hexagonal Co7Fe (space group P-6m2) was studied in PBEsol, where its magnetization M equals 1.66 Bohr magnetons per atom. orthorhombic MoPO4 (space group Cmcm) (under 15 GPa pressure) was studied in r²SCAN (remark: not the ground state), where its magnetization M equals 0.50 Bohr magnetons per atom. monoclinic Co6Pt2Fe (space group C2/m) was studied in PBEsol, where its magnetization M equals 1.48 Bohr magnetons per atom. rhombohedral ZrHfFeLiO6 (space group R3) was studied in r²SCAN+rVV10, where its magnetization M equals 0.50 Bohr magnetons per atom. tetragonal Mo5Mn4Ti (space group P4/mmm) was studied in PBEsol+SOC, where its magnetization M equals 0.40 Bohr magnetons per atom. Within r²SCAN, tetragonal GaAlIn2Ni12 (space group I4/mmm) (-2.4% (001) biaxial strain) is found to have a magnetization M of 0.21 Bohr magnetons per atom. Within SOGGA11, cubic RuNdSr2O6 (space group Fm-3m) (remark: doubtful) is found to have a magnetization M of 0.04 Bohr magnetons per atom. Within LDA, cubic CoRhMnGe (space group F-43m) ([111] axis strained uniaxially by -2%) is found to have a magnetization M of 1.24 Bohr magnetons per atom. As measured, CoRhMnGe (LiMgPdSn-type (Y-type) cubic Heusler, F-43m) has a saturation moment per atom of 1.225 μB (5 K, vibrating sample magnetometry up to 50 kOe). cubic VO (vanadium monoxide) (space group F-43m) was studied in LDA (remark: not the ground state), where its magnetization M equals 0.94 Bohr magnetons per atom. monoclinic MnS6F2 (space group C2/m) (-1.2% (010) biaxial strain) was studied in M11, where its magnetization M equals 0.56 Bohr magnetons per atom. Within PBEsol, tetragonal Co3Nb2 (space group I4/mmm) (lattice fixed to that of Nb2Ru3) is found to have a magnetization M of 0.28 Bohr magnetons per atom. triclinic C7H7Cl2CuN7 (space group P-1) (under 3 GPa pressure) was studied in r²SCAN, where its magnetization M equals 0.04 Bohr magnetons per atom. monoclinic Al2Ga3InMn6 (space group Cm) was studied in r²SCAN, where its magnetization M equals 1.44 Bohr magnetons per atom. Within rVV10, FeMoO4Cl (space group P4/nmm) is found to have a magnetization M of 0.00 Bohr magnetons per atom. Within MVS, GdPdGe (space group P-62m) is found to have a magnetization M of 2.40 Bohr magnetons per atom. Eu2MgZnAl6 (space group C222) (+3% biaxial strain in the (100) plane, other dimensions held) was studied in PBEsol, where its magnetization M equals 1.40 Bohr magnetons per atom. Within rVV10, monoclinic VZrTiTe6 (space group Cm) is found to have a magnetization M of 0.19 Bohr magnetons per atom. trigonal ReLi2Br6 (space group P-31m) was studied in HSE06 (remark: not the ground state), where its magnetization M equals 0.33 Bohr magnetons per atom. orthorhombic Ni5Pt2Co (space group Cmmm) was studied in r²SCAN, where its magnetization M equals 0.83 Bohr magnetons per atom. hexagonal Fe4BaO7 (space group P6_3/m) (uniaxial strain ∥ [1-100]: +2.25%, transverse dimensions constant) was studied in HSE06 (remark: not the ground state), where its magnetization M equals 1.67 Bohr magnetons per atom. monoclinic Ni2Pt3Fe2 (space group Cm) was studied in r²SCAN, where its magnetization M equals 1.22 Bohr magnetons per atom. tetragonal Pb3SnZn2Rh8Fe2 (space group I4/mmm) ([001] axis strained uniaxially by +1.6%) was studied in HSE12s (remark: doubtful: the run may have ended in a false, metastable or unconverged electronic or spin state), where its magnetization M equals 0.55 Bohr magnetons per atom. tetragonal Ni4Co (space group I4/mmm) was studied in r²SCAN+rVV10, where its magnetization M equals 0.95 Bohr magnetons per atom. Within r²SCAN, monoclinic VBr3 (vanadium(III) bromide) (space group C2/m) (alternating spin-up and spin-down (001) planes) is found to have a magnetization M of 0.00 Bohr magnetons per atom. monoclinic FeCaSrN2 (space group C2/m) ([100] axis strained uniaxially by -1.5%) was studied in HSE06, where its magnetization M equals 0.00 Bohr magnetons per atom. rhombohedral NbCo2ScO6 (space group R3) was studied in PBE+U, where its magnetization M equals 0.00 Bohr magnetons per atom. tetragonal Ni5Pt4 (space group I4/mmm) was studied in optPBE-vdW, where its magnetization M equals 0.45 Bohr magnetons per atom. cubic NiIr7 (space group Fm-3m) ([110] axis strained uniaxially by +1.5%) was studied in r²SCAN, where its magnetization M equals 0.32 Bohr magnetons per atom. Within TM, cubic Fe15Pt (space group Pm-3m) is found to have a magnetization M of 2.28 Bohr magnetons per atom. Within PBEsol, cubic PtCo4Ti (space group F-43m) (-1.5% (111) biaxial strain) is found to have a magnetization M of 0.89 Bohr magnetons per atom. Nb4W2CoAl (space group R-3m) was studied in HSE06, where its magnetization M equals 0.23 Bohr magnetons per atom. Within PBEsol, cubic Fe2O3 (ferric oxide) (space group Ia-3) (remark: doubtful) is found to have a magnetization M of 0.84 Bohr magnetons per atom. In the lab, Fe2O3 (maghemite (γ)) shows a saturation moment per atom of 0.476 μB (0 K).